DFT results

compound	space group	method	result	experiment
monoclinic C2HAg2ClN2S2	P21/c, no. 14	r2SCAN+rVV10	pressure coefficient of the band gap dE_g/dP -57.1 meV/GPa; calculated change in band gap per unit volumetric strain 1.36 eV; calculated direct-gap volume deformation potential aV 1.39 eV; bulk modulus −V(∂P/∂V) 23.8 GPa	-
monoclinic F7MoSr	P21, no. 4	r2SCAN+U	pressure coefficient of the band gap dE_g/dP 2.7 meV/GPa; calculated change in band gap per unit volumetric strain -0.16 eV; calculated direct-gap volume deformation potential aV -0.04 eV; volume dependence of the magnetic moment, ∂ln m/∂ln V 0.05; bulk modulus −V(∂P/∂V) 58.6 GPa	-
La2Pt2O5	P42/m	r2SCAN	pressure coefficient of the band gap dE_g/dP 12.3 meV/GPa; calculated change in band gap per unit volumetric strain -1.82 eV; calculated direct-gap volume deformation potential aV -2.24 eV; bulk modulus −V(∂P/∂V) 148 GPa	-
RbKSb2S4	C2	r2SCAN+rVV10	pressure coefficient of the band gap dE_g/dP -86.9 meV/GPa; calculated change in band gap per unit volumetric strain 1.44 eV; calculated direct-gap volume deformation potential aV 2.10 eV; bulk modulus −V(∂P/∂V) 16.6 GPa	-
cubic B3Ca4LiN6	Im-3m, no. 229	r2SCAN	pressure coefficient of the band gap dE_g/dP 31.7 meV/GPa; calculated change in band gap per unit volumetric strain -2.90 eV; calculated direct-gap volume deformation potential aV -4.55 eV; bulk modulus −V(∂P/∂V) 91.5 GPa	-
MgS	R3m	r2SCAN	pressure coefficient of the band gap dE_g/dP 85.7 meV/GPa; calculated change in band gap per unit volumetric strain -5.13 eV; calculated direct-gap volume deformation potential aV -5.13 eV; bulk modulus −V(∂P/∂V) 59.8 GPa	MgS (Fm-3m): bulk modulus 78.9 GPa (powder, high-pressure equation of state)
tetragonal O4TiZr	I41/a, no. 88	r2SCAN	pressure coefficient of the band gap dE_g/dP 5.2 meV/GPa; calculated change in band gap per unit volumetric strain -1.06 eV; calculated direct-gap volume deformation potential aV -1.74 eV; bulk modulus −V(∂P/∂V) 205 GPa	O4TiZr (columbite-type (alpha-PbO2), disordered cations, Pbcn): bulk modulus 144 GPa (ceramic, 300 K, high-pressure x-ray diffraction)
orthorhombic La2SrTe4	Cmcm, no. 63	r2SCAN+rVV10	pressure coefficient of the band gap dE_g/dP -64.2 meV/GPa; calculated change in band gap per unit volumetric strain 2.60 eV; calculated direct-gap volume deformation potential aV 2.36 eV; bulk modulus −V(∂P/∂V) 40.5 GPa	-
triclinic C3H12NNaO8P2	P-1, no. 2	r2SCAN+rVV10	pressure coefficient of the band gap dE_g/dP 116 meV/GPa; calculated change in band gap per unit volumetric strain -3.51 eV; calculated direct-gap volume deformation potential aV -3.57 eV; bulk modulus −V(∂P/∂V) 30.2 GPa	-
monoclinic BaO8PtV2	C2/m, no. 12	r2SCAN	pressure coefficient of the band gap dE_g/dP 18.0 meV/GPa; calculated change in band gap per unit volumetric strain -0.84 eV; calculated direct-gap volume deformation potential aV -0.97 eV; bulk modulus −V(∂P/∂V) 46.8 GPa	-
monoclinic Ba4Br2Si3	P21/c, no. 14	r2SCAN+rVV10	pressure coefficient of the band gap dE_g/dP -16.9 meV/GPa; calculated change in band gap per unit volumetric strain 0.58 eV; calculated direct-gap volume deformation potential aV 0.63 eV; bulk modulus −V(∂P/∂V) 34.2 GPa	-
MgCd2ZnTe4	I-4	r2SCAN+rVV10	pressure coefficient of the band gap dE_g/dP 88.7 meV/GPa; calculated change in band gap per unit volumetric strain -3.87 eV; calculated direct-gap volume deformation potential aV -3.87 eV; bulk modulus −V(∂P/∂V) 43.7 GPa	-
Cs2HgI2F2	I4/mmm	r2SCAN+rVV10	pressure coefficient of the band gap dE_g/dP -10.6 meV/GPa; calculated change in band gap per unit volumetric strain 0.21 eV; calculated direct-gap volume deformation potential aV 1.13 eV; bulk modulus −V(∂P/∂V) 19.8 GPa	-
tetragonal Cl2F2MnRb2	I4/mmm, no. 139	r2SCAN+U	pressure coefficient of the band gap dE_g/dP 78.5 meV/GPa; calculated change in band gap per unit volumetric strain -2.28 eV; calculated direct-gap volume deformation potential aV -2.47 eV; volume dependence of the magnetic moment, ∂ln m/∂ln V 0.03; bulk modulus −V(∂P/∂V) 29.0 GPa	-
C6H12CoN8O8	P-1	r2SCAN+rVV10	pressure coefficient of the band gap dE_g/dP -12.5 meV/GPa; calculated change in band gap per unit volumetric strain 0.19 eV; calculated direct-gap volume deformation potential aV 0.18 eV; volume dependence of the magnetic moment, ∂ln m/∂ln V 0.01; bulk modulus −V(∂P/∂V) 15.1 GPa	-
monoclinic EuKO12P4	P21, no. 4	r2SCAN	pressure coefficient of the band gap dE_g/dP 78.1 meV/GPa; calculated change in band gap per unit volumetric strain -3.83 eV; volume dependence of the magnetic moment, ∂ln m/∂ln V 0.11; bulk modulus −V(∂P/∂V) 49.0 GPa	-